Computed values

* Al2Ga2Sr (I4/mmm): r2SCAN+rVV10 computed electronic band gap 0.0 eV
* Ni2PrSi2 (I4/mmm): r2SCAN formation energy per atom -0.8 eV/atom
* Cu2Mg2Ba (I4/mmm): r2SCAN formation energy per atom 0.0 eV/atom
* TlCrSn2Se6 (P-31m): r2SCAN+rVV10 volume per atom 30 Å3/atom
* PbPd (Pm-3m): PBEsol volume per atom 20 Å3/atom
* RbZrCl5 (C2/m): r2SCAN+rVV10 minimum optical vibrational frequency 42 cm⁻¹, highest Γ-point phonon frequency including LO–TO splitting 386 cm⁻¹
* BaSbSe2F (P21/m): r2SCAN+rVV10 magnetic moment per atom 0.0 μ_B/atom
* LuKRbF5 (C2/m): HSE06 computed electronic band gap 8.5 eV
* Ti2TaRu (Fm-3m): PBEsol 300 K nanowire resistivity for a square cross section 8 nm on a side 27.9 uOhm cm
* AlTc2Si2 (I4/mmm): r2SCAN calculated density 7.02 g/cm^3, crystal binding energy relative to isolated atoms 5.71 eV/atom, density of states at the Fermi level 0.686 per eV per atom
* PbS (Cmcm): r2SCAN (remark: without LO-TO splitting) highest Γ-point phonon frequency 216 cm⁻¹; vs experiment: PbS (Fm-3m): highest zone-centre phonon = 65.04 cm⁻¹ (300 K, zone-centre TO phonon)
* BeLaB (P-6m2): r2SCAN magnetic moment per atom 0.0 μ_B/atom